- GdO4Sb (I4_1/a): r²SCAN average sound velocity vm 2.46 km s⁻¹, highest acoustic velocity v_max over all propagation directions 6.20 km s⁻¹, min. single-crystal sound speed (all directions) 1.00 km s⁻¹, acoustic impedance Z (polycrystal) 37.1 MRayl, minimum lattice thermal conductivity at room temperature (Cahill model) 0.86 W/m-K
- rubidium sodium thallium fluoride Rb2NaTlF6 (Fm-3m): r²SCAN average volume per atom 17.0 Å³/atom
- ClCsO4 (F-43m): HSE06 calculated Eg (direct) 7.23 eV
- barium magnesium antimonide BaMg5Sb4 (P3m1): HSEsol calculated bandgap 0.35 eV
- RbLa2CuS6 (C2/m): HSE06 calculated Eg (direct) 1.71 eV
- Cl3O9P5 (R3): r2SCAN+D4 enthalpy of formation -1.72 eV/atom
- thorium osmium boride ThOs2B2 (I4/mmm): r²SCAN enthalpy of formation -0.45 eV/atom
- intermetallic MnNi3PtCu (C2): r²SCAN calculated density 11.17 g cm⁻³, formation energy ΔEcp relative to the most competing phases 96 meV/atom, E_coh per atom 4.62 eV/atom, total density of states (TDOS) at EF 0.69 per eV per atom
- LaGdSc2O6 (Pmn21): PBE calculated Eg (direct) 3.30 eV
- moschelite (HgI): HSE06 calculated bandgap 1.93 eV [expt.: band gap = 2.37 eV (at 300 K, by optical absorption, on a single crystal)]
- Cs2FeCrBr6 (Cc): r2SCAN+U+rVV10 enthalpy of formation -1.41 eV/atom
- LiAl(CN2)2 (C2/m): PBEsol average volume per atom 9.7 Å³/atom
- Ag3O4P (P-43n): r²SCAN average volume per atom 13.6 Å³/atom [expt.: volume = 13.68 Å³/atom (diffraction)]
- rubidium zinc iron sulfide Rb2ZnFe2S4 (P4_2/nnm): r²SCAN maximum altermagnetic splitting ΔE_max 0.22 eV, average altermagnetic spin splitting 0.084 eV, E(lowest non-altermagnetic order) − E(lowest altermagnetic order) 0.2 meV per magnetic atom
- potassium platinum silicide KPt5Si3 (Cmcm): r²SCAN calculated density 11.58 g cm⁻³, E_coh per atom 5.47 eV/atom, total density of states (TDOS) at EF 0.31 per eV per atom
- manganese iron copper germanide Mn6FeCuGe (Pmn2_1): r²SCAN magnetic moment 0.00 Bohr magnetons per atom
- Na3S4Sb (Cmc2_1): PBE average volume per atom 24.1 Å³/atom [expt.: Na3S4Sb (P-421c): volume = 23.39 Å³/atom (diffraction)]
- neodymium copper telluride NdCu4Te4 (R-3m): r2SCAN+rVV10 calculated density 6.69 g cm⁻³, formation energy ΔEcp relative to the most competing phases 117 meV/atom, total density of states (TDOS) at EF 0.35 per eV per atom
- niobium vanadium bromide NbVBr6 (C2): r2SCAN+U+rVV10 calculated bandgap 0.52 eV
- intermetallic EuPtBi (P6_3/mmc): r²SCAN calculated density 11.60 g cm⁻³, formation energy ΔEcp relative to the most competing phases 72 meV/atom, E_coh per atom 4.23 eV/atom, total density of states (TDOS) at EF 0.85 per eV per atom
- alpha-GaGeTe: r2SCAN+rVV10 average volume per atom 27.7 Å³/atom
- rubidium strontium chloride RbSrCl3 (I4/mcm): r2SCAN+rVV10 enthalpy of formation -2.64 eV/atom
- Cr5I8Te (C2/m): r²SCAN average volume per atom 34.5 Å³/atom
- Ni3Al3Si4 (I4mm): r²SCAN average volume per atom 13.5 Å³/atom